Compound	Symmetry	Case	lab value	Functional	Result
silver aluminum ditelluride (AgAlTe2)	Amm2	at 2 gigapascals	AgAlTe2 (I-42d) at ambient pressure: volume 29.31 Å³/atom (diffraction)	PBE+D3(BJ)	mean atomic volume 24.8 Å³ per atom
In8P3As5	Pm	ordered, space group Pm, 33% unlike pairs	-	DFT-HSE06	calculated lowest direct band-gap energy E_dir 0.701 eV
intermetallic TaWAl4	Cmmm	-	-	RPBE	calculated bandgap energy 0.00 eV
Ti3ZrO8	P-4m2	-	-	PET-OMat-S (machine-learned potential)	mean atomic volume 10.5 Å³ per atom